Calculated properties

| crystal | space group | system | experiment | method | remark | highest zone-center phonon [cm⁻¹] |
|---|---|---|---|---|---|---|
| AlGa4P4Sb | R3m, rhombohedral | - | - | PET-MAD-S 1.6 (machine-learned potential) | without LO-TO splitting | 413 |
| LiCdInSe3 | Cm | - | - | r2SCAN | without LO-TO splitting | 368 |
| Mg2Hg2S3Se | R3m, rhombohedral | keeping the Mg2Cd2S3Se lattice | - | r2SCAN | without LO-TO splitting | 367 |
| LiRhS2 | P-3m1, trigonal | sheared by +1.5% between the [0001] and [1-100] axes | - | PBEsol | without LO-TO splitting | 335 |
| Nb3CrC4 | Pm-3m | -2% biaxial strain in the (001) plane | - | HSE06 | without LO-TO splitting | 686 |
| W2ZnS4 | Fd-3m, cubic | - | - | PBEsol | without LO-TO splitting | 443 |
| ZrSe2Br2 | C2/m, monoclinic | -3.6% biaxial strain parallel to (001), zero out-of-plane strain | - | MACE-MPA-0+D3(BJ) (machine-learned potential) | without LO-TO splitting | 286 |
| TiS | P-6m2 | - | - | HISS+SOC | without LO-TO splitting | 405 |
| RhPt | R-3m | - | - | HSE06 | without LO-TO splitting | 237 |
| CdHgZn2Se4 | Cm, monoclinic | - | - | r2SCAN | without LO-TO splitting | 207 |
| HgGa4Sb4Te | R3m, rhombohedral | - | - | PET-OMat-S (machine-learned potential) | without LO-TO splitting | 209 |
| Mg2Zn3S2Se3 | R3m, rhombohedral | - | - | PET-OMAD-S (machine-learned potential) | without LO-TO splitting | 371 |
| AgNCO | P2_1/m, monoclinic | uniaxial [100] strain of -1.5% | unstrained AgNCO (P21/m): highest zone-centre phonon = 2152 cm⁻¹ (powder, FT-IR absorption) | r2SCAN+D3(BJ) | without LO-TO splitting | 2248 |
| HfZrCTe | P6_3mc, hexagonal | - | - | PET-MAD-S 1.6 (machine-learned potential) | without LO-TO splitting | 531 |
| Pb3Sn3Se2Te4 | C2/m, monoclinic | +3% biaxial strain parallel to (010), zero out-of-plane strain | - | r2SCAN | without LO-TO splitting | 135 |
| La4Ga2O | I4/mmm, tetragonal | - | - | PBEsol | without LO-TO splitting | 375 |
| CsClF | I4/mmm, tetragonal | - | - | PET-MAD-S 1.6 (machine-learned potential) | without LO-TO splitting | 426 |
| MgGaPd2 | Fm-3m | - | - | PBEsol | without LO-TO splitting | 287 |
| Al5P3BiSb | R3m | +1.8% shear strain between [1-100] and [0001] | - | PBEsol | without LO-TO splitting | 433 |
| Cu2Al2SeS3 | C2 | - | - | PBEsol | without LO-TO splitting | 430 |
| ZnCd3STe3 | P3m1 | - | - | MACE-MPA-0 (machine-learned potential) | without LO-TO splitting | 256 |
| CdLaLuSiO6 | R3 | on the lattice of MgLaLuSiO6 | - | PBEsol | without LO-TO splitting | 836 |
| Ga2AlBAs4 | P3m1 | - | - | PET-OMat-S (machine-learned potential) | without LO-TO splitting | 587 |
| H3OBr | R3m, rhombohedral | - | - | HSE06+D3 | without LO-TO splitting | 3060 |
| Cd3Se2Te | P3m1 | +3% biaxial strain in the (0001) plane | - | bond-order (force field) | without LO-TO splitting | 210 |
| Mg3Zn2Te5 | I-4m2, tetragonal | keeping the Cd3Zn2Te5 lattice | - | r2SCAN | without LO-TO splitting | 290 |
| W2Co3Al | Cmmm, orthorhombic | - | - | PET-OMat-S (machine-learned potential) | without LO-TO splitting | 420 |
| W4Rh | I4/m, tetragonal | - | - | PBEsol | without LO-TO splitting | 195 |
| BaLaAgS3 | Cmcm, orthorhombic | uniaxial [001] strain of -3% | - | HSE06 | without LO-TO splitting | 285 |
| Al4NAs3 | Pmm2, orthorhombic | - | - | r2SCAN | without LO-TO splitting | 629 |
| Zn2SnGeN4 | I-4, tetragonal | - | - | HSE06 | without LO-TO splitting | 742 |
| Rb2GeF2Cl4 | I4/mmm, tetragonal | - | - | PBEsol | without LO-TO splitting | 583 |